Within PET-OMAD-S+D3(BJ) (machine-learned potential), La3TaS7 (Cmcm, #63) (biaxially strained by +1% in the (001) plane) is found to have an E_strained − E_unstrained of 1.536 meV per atom and a mean in-plane stress (negative in compression) of 1.077 GPa.
Within rVV10, Kr (Fm-3m, #225) is found to have a volume per atom of 42.3 Å^3/atom.
Within PET-OMat-S (machine-learned potential), Ir3Ni4 (C2/m, #12) is found to have a formation energy from the elements of 0.00 eV/atom.
Fe6GaSn (P-6m2, #187) was studied in N12, where its net magnetic moment μ equals 1.56 Bohr magnetons per atom.
Within BLYP, PtF4 (I41md) (-0.75% uniaxial strain along [110]) is found to have a volume per atom of 14.0 Å^3/atom. Measurements on unstrained PtF4 (Fdd2) find a volume of 12.71 Å³/atom (293 K, diffraction).
Within PBEsol+DMFT, Co4Ga3Pb (P4/mmm, #123) (using the Co4Ga3Ge cell parameters) is found to have a calculated E_g of 0.00 eV.
Cu2CdSiS2Se2 (C2, #5) was studied in DFT (PBEsol), where its lowest optical phonon frequency at Γ (imaginary shown as negative) equals 50.82 1/cm.
Within DFT (PBEsol), Cu2GeSe3 (Fdd2, #43) is found to have a calculated E_g of 0.00 eV. Measurements on Cu2GeSe3 (Imm2) find a band gap of 0.8 eV (thermal gap).
BaPt3Cu2 (P6/mmm, #191) was studied in r2SCAN meta-GGA, where its a-axis lattice constant equals 5.517 Å, its cell parameter along the c axis equals 4.105 Å, its density equals 13.04 g/cm^3, its average nearest-neighbor distance equals 2.696 Å, its minimum first-shell distance around Ba equals 3.185 Å and its longest center-to-vertex distance in the Ba coordination polyhedron equals 3.438 Å.
Within DFT (PBEsol), CdTiP2O8 (C2/m) is found to have an orientationally averaged effective hole mass (harmonic average) of 2.096 m0.
HfTiVTe6 (P3m1) (-0.8% biaxial strain in the (0001) plane) was studied in HSE06+D3(BJ), where its net magnetic moment μ equals 0.14 Bohr magnetons per atom.
Within PET-MAD-S 1.6 (machine-learned potential), Ba4Ru2SO7 (C2/m, #12) is found to have a volume per atom of 16.4 Å^3/atom.
Within SevenNet-0 (machine-learned potential), SrLaVO4 (I4mm, #107) is found to have a Θ_D (elastic) of 439.7 K.
Within DFT (PBEsol), CsK2InBr4 (I4/mmm, #139) (external pressure of 1 GPa) is found to have an orientationally averaged effective hole mass (harmonic average) of 0.387 m0.
Within SevenNet-0 (machine-learned potential), Ir3Co4 (Immm, #71) (remark: without LO-TO splitting) is found to have a highest phonon wavenumber at q = 0 (without LO–TO splitting) of 212 1/cm.
ordered Mg0.25Hg0.75Te0.25Se0.75 (Cm, #8) was studied in DFT (PBEsol), where its average distance from the Hg site to its 4 nearest neighbors equals 2.701 Å.